DFT results

Formula  Symmetry  Case  Theory  Remark  Result  experiment
Co₂CrGa₂Ir₂Zn  No. 99  -  MACE-MPA-0 (machine-learned potential)  -  bulk modulus 194 GPa  -
Nb5CoZn4  P4/mmm  -  DFT (PBEsol)  -  energy of formation -0.08 eV/atom  -
Pd₂Se₃  No. 166  in the unit cell of Pd₂Te₃  LAK  -  density of states within about 0.2 eV of the Fermi level 0.654 states/eV per atom  -
C6H4BBrO2  C2/c  -2.25% biaxial strain in the (001) plane  r2SCAN meta-GGA  -  mean electron mass 1.58 m_e  -
VSSe  Cm  spins alternating (010) planes  MS0  -  net moment 0.00 μB/atom  -
CoPtSe₄  No. 1  -  r2SCAN meta-GGA  -  density of states within about 0.4 eV of the Fermi level 0.354 states/eV per atom  -
Mg2Zn4Se5Te  Cm  +2% biaxial strain in the (100) plane, other dimensions held  DFT-LDA  -  calculated band gap 0.77 eV  -
BeCdO₂  No. 122  -  RS-DDH  -  calculated band gap 3.29 eV  -
H8NC3Cl  P21/c  +2.4% uniaxial strain along [010], other dimensions held  r2SCAN+D3(BJ)-ATM  -  lowest optical phonon at the zone centre (negative if imaginary) 33.80 cm⁻¹; mean electronic relative permittivity 2.454; long-wavelength refractive index (mean over directions) 1.567  -
Ge₂LaPt  No. 63  +3.6% strain applied along the [010] axis  SevenNet-l3i5 (machine-learned potential)  -  energy relative to the unstrained cell 5.864 meV/atom; uniaxial stress, positive in tension 2.384 GPa  -
Co₂FeGa₄  No. 139  (001)-plane biaxial strain: +1.2%  DFT (PBEsol)  doubtful  density of states within about 0.2 eV of the Fermi level 0.621 states/eV per atom  -
IMgPZn  No. 25  -  SCAN  doubtful: it includes the strain energy of another functional's geometry  energy of formation -0.67 eV/atom  -
PbSeTeZn  No. 156  -  r2SCAN meta-GGA  -  mean electron mass 0.45 m_e  -
N₂SrZr  No. 122  at 4.5 gigapascals  HSE06 hybrid DFT  -  calculated band gap 3.30 eV  -
Br₆C₆  No. 14  (100)-plane biaxial strain: +0.75%  r2SCAN50  -  calculated band gap 6.27 eV  -
thortveitite-type Mg2As2O7  C2/m  -  HSE06 hybrid DFT  -  calculated band gap 5.39 eV  -
Cu₂TaW₃  No. 65  -  DFT (PBEsol)  -  bulk modulus 239 GPa  -
MoRh₁₀V  No. 44  -  DFT (PBEsol)  -  density of states within about 0.4 eV of the Fermi level 1.078 states/eV per atom  -
Sc4Au3Zn  P4/mmm  -  DFT (PBEsol)  -  bulk modulus 107 GPa  -
Ga₂MgN₄Sn  No. 25  -2.4% strain applied along the [010] axis  DFT-LDA  -  calculated band gap 0.59 eV  -
Al₅AsP₂Sb₂  No. 119  -  DFT (PBEsol)  -  mean electron mass 0.30 m_e  -
Au₃PSSe₃  No. 8  -  r2SCAN meta-GGA  without LO-TO splitting  top optical phonon 484 cm-1  -
EuSe₂  No. 139  -  DFT (PBEsol)  -  spin polarisation near the Fermi level 91.27 %; largest spin moment on one atom 6.335 μB; energy relative to the P4/nmm structure 14.65 meV/atom  -
N₃TiY₂  No. 65  -  MACE-MPA-0 (machine-learned potential)  -  energy of formation -1.57 eV/atom  -
TaMoRuNi5  Pmm2  -  r2SCAN-L  doubtful: it includes the strain energy of another functional's geometry  energy of formation -0.12 eV/atom  -
F₃PtTl  No. 221  -  r2SCAN meta-GGA  -  bulk modulus 87 GPa  -
MoB  I41/amd  at 2 GPa  SCAN+rVV10  -  volume 10.2 Å³/atom  MoB (I41/amd) at ambient pressure: volume 10.23 Å³/atom (diffraction)
Ti2W2C3  R-3m  -  PET-OMat-S (machine-learned potential)  doubtful: the cell is unstable against strain in DFT  shear modulus (Hill average) 64.41 GPa; Young's modulus (Hill average) 172.6 GPa; elastic constant C11 425.5 GPa; elastic constant C12 143.0 GPa; elastic constant C13 135.0 GPa; elastic constant C33 158.8 GPa  -
AgCaFTe  No. 129  +1% strain applied along the [001] axis  PET-MAD-S 1.6 (machine-learned potential)  -  energy relative to the unstrained cell 0.319 meV/atom; uniaxial stress, positive in tension 0.488 GPa  -
CdS₂Te₂Zn₃  No. 160  -  DFT (PBEsol)  -  volume 24.8 Å³/atom  -
C₄SiSn₅  No. 160  -  PET-MAD-S 1.6 (machine-learned potential)  doubtful: it includes the strain energy of another functional's geometry  energy of formation 0.72 eV/atom  -
2H-SZn  -  (11-20)-plane biaxial strain: -3%  CHGNet 0.3.0 (machine-learned potential)  -  energy relative to the unstrained cell 10.46 meV/atom; mean in-plane stress, positive in tension -2.815 GPa  -